{"formula": "Mo3RuIrPt", "sg": "Amm2", "case": "at 8 GPa", "xc": "PBEsol", "volume per atom [Å³ per atom]": 14.3}
{"formula": "trigonal S7TeTiW3", "sg": "P3m1, no. 156", "xc": "HSE06+D3(BJ)", "volume per atom [Å³ per atom]": 17.7}
{"formula": "Ge2S3H2", "sg": "R-3", "case": "-1.5% biaxial strain in the (0001) plane", "xc": "HSE06+D3", "volume per atom [Å³ per atom]": 21.4}
{"formula": "tetragonal Y-Lu-Bi compound YLuBi2", "sg": "P4/mmm, no. 123", "xc": "HSE06", "volume per atom [Å³ per atom]": 30.7}
{"formula": "orthorhombic ordered Cs2AuAs0.5P0.5", "sg": "Amm2, no. 38", "case": "[100] axis strained uniaxially by -2.4%", "xc": "PBEsol", "volume per atom [Å³ per atom]": 34.0}
{"formula": "orthorhombic Ba-Ag-Pd compound BaAg2Pd", "sg": "Cmcm, no. 63", "case": "-0.8% (100) biaxial strain", "xc": "PBEsol", "volume per atom [Å³ per atom]": 23.5}
{"formula": "tetragonal Sr-Cd-La compound Sr4Cd5La", "sg": "P4/mmm, no. 123", "xc": "HSE06", "volume per atom [Å³ per atom]": 33.2}
{"formula": "tetragonal dimanganese boride", "sg": "I4/mcm, no. 140", "case": "[100] axis strained uniaxially by -1.5%", "xc": "PET-OMAD-S (machine-learned potential)", "volume per atom [Å³ per atom]": 8.4, "experiment": "unstrained Mn2B (I4/mcm): volume = 9.29 Å³/atom (diffraction)"}
{"formula": "cubic Rn", "sg": "Fm-3m, no. 225", "xc": "HSE06+D3", "volume per atom [Å³ per atom]": 77.2}
{"formula": "monoclinic CaCu2GeS2Se2", "sg": "C2, no. 5", "xc": "MACE-MPA-0 (machine-learned potential)", "volume per atom [Å³ per atom]": 22.4}
{"formula": "triclinic CoNi2Sb8 (cobalt nickel antimonide)", "sg": "P-1, no. 2", "xc": "PBEsol", "volume per atom [Å³ per atom]": 21.7}
{"formula": "orthorhombic Pd-Pt-In compound Pd2Pt6In", "sg": "Imm2, no. 44", "xc": "SevenNet-l3i5 (machine-learned potential)", "volume per atom [Å³ per atom]": 16.0}
{"formula": "W3NbSi8", "sg": "Cmmm", "xc": "r2SCAN", "volume per atom [Å³ per atom]": 13.7}
{"formula": "orthorhombic Co-Cu-Al compound CoCu2Al2", "sg": "Imm2, no. 44", "xc": "r2SCAN", "volume per atom [Å³ per atom]": 12.3}
{"formula": "triclinic Cd-Ga-Sn compound Cd2Ga2Sn3", "sg": "P1, no. 1", "xc": "r2SCAN", "volume per atom [Å³ per atom]": 24.2}
{"formula": "monoclinic sodium tin trichloride", "sg": "Pm, no. 6", "xc": "SevenNet-l3i5 (machine-learned potential)", "volume per atom [Å³ per atom]": 34.1}
{"formula": "triclinic C8H12Se4", "sg": "P-1, no. 2", "xc": "r2SCAN+D3(BJ)", "volume per atom [Å³ per atom]": 12.1}
{"formula": "monoclinic molybdenum diphosphide", "sg": "C2/m, no. 12", "case": "[001] axis strained uniaxially by +2.4%", "xc": "LDA", "volume per atom [Å³ per atom]": 14.3}
{"formula": "tetragonal Ti-Pt-Cu compound Ti3Pt12Cu", "sg": "P4/mmm, no. 123", "xc": "SevenNet-0 (machine-learned potential)", "volume per atom [Å³ per atom]": 15.3}
{"formula": "TiAl2", "sg": "Cmmm", "case": "+2.25% biaxial strain in the (100) plane", "xc": "HSE06", "volume per atom [Å³ per atom]": 16.2, "experiment": "unstrained TiAl2 (Cmmm): volume = 16.09 Å³/atom (diffraction)"}
{"formula": "orthorhombic La-Ir-Ga compound LaIrGa2", "sg": "Cmcm, no. 63", "xc": "PET-MAD-S 1.6 (machine-learned potential)", "volume per atom [Å³ per atom]": 20.9}
{"formula": "tetragonal AuGaS2 (gold gallium sulfide)", "sg": "I-42d, no. 122", "xc": "PET-MAD-S 1.6+D3(BJ) (machine-learned potential)", "volume per atom [Å³ per atom]": 20.8}
{"formula": "orthorhombic Rb2Ag2ZrSe4 (rubidium silver zirconium selenide)", "sg": "C222, no. 21", "case": "at 2 GPa", "xc": "HSE06", "volume per atom [Å³ per atom]": 28.7}
{"formula": "monoclinic SbSe2", "sg": "C2/m, no. 12", "case": "-1% (001) biaxial strain", "xc": "HSE06+D3", "volume per atom [Å³ per atom]": 27.3}
{"formula": "tetragonal Hf-Ti-Nb-Sn compound HfTiNbSn", "sg": "P4mm, no. 99", "case": "-0.8% (001) biaxial strain", "xc": "PBEsol+SOC", "volume per atom [Å³ per atom]": 18.8}
{"formula": "tetragonal ordered HfCuGe0.5Si0.5Sb", "sg": "P-4m2, no. 115", "xc": "r2SCAN-L", "volume per atom [Å³ per atom]": 18.5}
{"formula": "monoclinic C2F6Zn", "sg": "P21/c, no. 14", "case": "at 2 GPa", "xc": "r2SCAN+D3(BJ)", "volume per atom [Å³ per atom]": 11.6}
{"formula": "GaAlS3", "sg": "Cmc21", "xc": "PET-OMAD-S+D3(BJ) (machine-learned potential)", "volume per atom [Å³ per atom]": 18.5}
{"formula": "orthorhombic ZnSnP14 (zinc tin phosphide)", "sg": "Pnma, no. 62", "case": "[010] axis strained uniaxially by -3%", "xc": "PBEsol", "volume per atom [Å³ per atom]": 19.1}
{"formula": "tetragonal Ta-Ru compound TaRu", "sg": "P4/mmm, no. 123", "xc": "TM", "volume per atom [Å³ per atom]": 15.7, "experiment": "volume = 15.96 Å³/atom (diffraction)"}
{"formula": "rhombohedral Sc4InY2Sb7 (scandium indium yttrium antimonide)", "sg": "R-3m, no. 166", "case": "at 4.5 GPa", "xc": "PET-OMAD-S (machine-learned potential)", "volume per atom [Å³ per atom]": 24.6}
{"formula": "trigonal GaGe2ScTe5", "sg": "P3m1, no. 156", "xc": "rev-vdW-DF2", "volume per atom [Å³ per atom]": 28.0}